First-principles data

Mg2PdIn (P6_3/mmc, hexagonal) | r2SCAN meta-GGA | ωp: 6.17 eV | square root of the mean-square Fermi velocity: 9.15 ×10⁵ m/s | ρ0 × λ: 12.7 ×10⁻¹⁶ Ω m² | plasma frequency along the direction where it is lowest: 4.76 eV | maximum plasma frequency: 6.77 eV | ρλ product along the best axis: 11.0 ×10⁻¹⁶ Ω m²
rhombohedral Bi2Se3 (R-3m) | r2SCAN+rVV10 | electron band mass: 0.18 m_0; vs experimental value: electron mass = 0.15 m_e (trigonal, density-of-states)
HfZrNb14 (Cmmm) | r2SCAN meta-GGA | Hf 5d orbital occupancy per atom: 2.9 | centroid of the occupied Hf 5d PDOS (EF = 0): -1.55 eV | Zr 4d orbital occupancy per atom: 3.1 | centroid of the occupied Zr 4d PDOS (EF = 0): -1.53 eV | Nb 4d orbital occupancy per atom: 4.2 | centroid of the occupied Nb 4d PDOS (EF = 0): -1.62 eV
alpha-ThSi2-type lanthanum digermanide | r2SCAN meta-GGA | theoretical band gap: 0.00 eV; vs experimental value: band gap = 0 eV (ThSi2 type (tI12), a metal, no gap)
Cr3Sb(PO4)4 (Pm, monoclinic) | HSE06 hybrid DFT | theoretical smallest direct band-gap energy Eg,dir: 2.66 eV | theoretical band gap in the presence of spin-orbit coupling: 2.58 eV
CaAl3 (P6_3/mmc, hexagonal) | r2SCAN meta-GGA | theoretical band gap: 0.00 eV
K2CuVSe4 (Fddd) | r2SCAN+rVV10 | magnitude of CQ(Cu): 6.56 MHz | maximum copper nuclear quadrupole resonance (NQR) frequency: 3.42 MHz | electric field gradient Vzz at V: 1.09 ×10²¹ V/m² | electric field gradient asymmetry η at the vanadium nucleus: 0.30 | magnitude of CQ(V): 1.37 MHz | maximum vanadium nuclear quadrupole resonance (NQR) frequency: 0.291 MHz
MnNpBr5 (C2/c, monoclinic) | r2SCAN+U | dNN(Mn–Br): 2.52 angstrom | dNN(Np–Br): 2.90 angstrom
Y2Pd3CuGe4 (P-4m2) | r2SCAN meta-GGA | interband ε2 at 3 eV: 9.3 | interband ε2 at 5 eV: 7.5
K2ZnSn (Cmcm, orthorhombic) | r2SCAN meta-GGA | Sn 5p orbital occupancy per atom: 4.0 | barycentre of the filled part of the Sn 5p band referenced to the valence band edge Ev: -1.25 eV
WFe2Ir (I-4m2, tetragonal) | r2SCAN meta-GGA | dNN(Fe–Ir): 2.63 angstrom | dNN(W–Fe): 2.63 angstrom
Mg2PdIn8 (P4/mmm, tetragonal) | r2SCAN meta-GGA | average volume per atom: 23.5 A^3/atom
C7H9Cl2GaN (C2/m, monoclinic) | r2SCAN+rVV10 shifted to the HSE06 gap | photon energy at which the direct absorption coefficient reaches 1 μm⁻¹: 4.87 eV | theoretical absorption threshold measured from the band-gap energy: 0.68 eV | photon energy at which the direct absorption coefficient reaches 10 μm⁻¹: 4.92 eV | α_direct at λ = 589 nm: 0.00 per μm | ideal solar conversion efficiency of a 0.5 micron thick PV cell without phonon-assisted absorption: 0.0 %
LaSe2S (Cmcm, orthorhombic) | r2SCAN+rVV10 | B0: 54 GPa
Mg4IrPtGe2 (P-6m2, hexagonal) | r2SCAN meta-GGA | 400–700 nm absorption cross section per volume of a sphere in water in the small-particle limit: 16 μm²/μm³ | 700–1350 nm absorption cross section per volume of a sphere in water in the small-particle limit: 5.2 μm²/μm³
pyrochlore Er2Mn2O7 | r2SCAN+U | Curie temperature excluding 4f moments: 55 K | molecular-field ordering temperature without the contribution of the 4f moments: 91 K | θCW without 4f moments: 91 K | magnon bandwidth W: 22 meV | Dsw: 27 meV Å² | exchange stiffness: 0.54 pJ/m
Y3NiAg (C2/m, monoclinic) | r2SCAN meta-GGA | mean Bader charge on yttrium atoms: 1.28 e | mean Bader charge on nickel atoms: -2.14 e | mean Bader charge on silver atoms: -1.69 e
C2H8CdCl2N4S2 (Pmn2_1, orthorhombic) | r2SCAN+rVV10 | electric field gradient Vzz at Cd: -12.2 ×10²¹ V/m² | electric field gradient asymmetry η at the cadmium nucleus: 0.13 | electric field gradient Vzz at C: 2.97 ×10²¹ V/m² | electric field gradient asymmetry η at the carbon nucleus: 0.18 | electric field gradient Vzz at S: 20.6 ×10²¹ V/m² | electric field gradient asymmetry η at the sulfur nucleus: 0.30
Ba2Pd5Ag5 (Pmmm, orthorhombic) | r2SCAN meta-GGA | density of states at the Fermi energy: 0.22 per eV per atom
CrVO2Cl2 (Pmm2, orthorhombic) | r2SCAN+U+rVV10 | ⟨V_Bader⟩(Cr): 8.3 Å3 | ⟨V_Bader⟩(V): 8.4 Å3 | ⟨V_Bader⟩(O): 12.0 Å3 | ⟨V_Bader⟩(Cl): 28.0 Å3
C2H10Co2F4N2O6P2 (C2/c, monoclinic) | HSE06 hybrid DFT | theoretical smallest direct band-gap energy Eg,dir: 4.90 eV
Cs2EuNb6Br18 (R-3, rhombohedral) | r2SCAN+rVV10 | stiffness matrix element C11: 43.2 GPa | stiffness matrix element C12: 13.9 GPa | stiffness matrix element C13: 15.7 GPa | stiffness matrix element C33: 47.1 GPa | stiffness matrix element C44: 15.7 GPa | stiffness matrix element C14: -1.8 GPa
SrMgIr2Ga2 (P-3m1, trigonal) | r2SCAN meta-GGA | product of resistivity and electron mean free path along the least favourable axis: 63.8 ×10⁻¹⁶ Ω m²
AcPSe (I4mm, tetragonal) | r2SCAN+rVV10 | average volume per atom: 27.2 A^3/atom
Gd(SH)3 (P6_3/m, hexagonal) | r2SCAN meta-GGA | average volume per atom: 16.1 A^3/atom
PdHBr4 (C2/c, monoclinic) | r2SCAN+rVV10 | magnetic moment: 0.17 μB per atom
RbPaSeS2 (P4/mmm, tetragonal) | r2SCAN+rVV10 | energy above hull (E_hull): 5 meV per atom | E_coh: 5.04 eV/atom | density: 5.08 g/cm^3 | formation energy E_f calculated with spin–orbit coupling (SOC): -1.740 eV/atom
RbCaMn2Br8 (P-3, trigonal) | r2SCAN+U+rVV10 | ⟨V_Bader⟩(Rb): 31.9 Å3 | ⟨V_Bader⟩(Ca): 13.6 Å3 | ⟨V_Bader⟩(Mn): 14.4 Å3 | ⟨V_Bader⟩(Br): 39.3 Å3
BaCa2Se3 (P-3m1, trigonal) | r2SCAN + SOC | r2SCAN band gap with spin-orbit coupling: 2.11 eV
Cr2MnNi9 (P4/mmm, tetragonal) | r2SCAN meta-GGA | dNN(Cr–Ni): 2.49 angstrom | shortest Ni–Ni distance: 2.49 angstrom | dNN(Mn–Ni): 2.50 angstrom
V3ZnC (Cmcm, orthorhombic) | r2SCAN meta-GGA | magnetic moment: 0.00 μB per atom
Ho2Si4CN6 (P21/c) | r2SCAN meta-GGA (remark: 4f levels left out) | band-gap shift per unit pressure: 20.2 meV/GPa | theoretical volume deformation potential of the band gap aV: -3.58 eV | hydrostatic bulk modulus: 177 GPa; vs experimental value: bulk modulus = 162 GPa (nitridocarbidosilicate, powder, high-pressure experiment)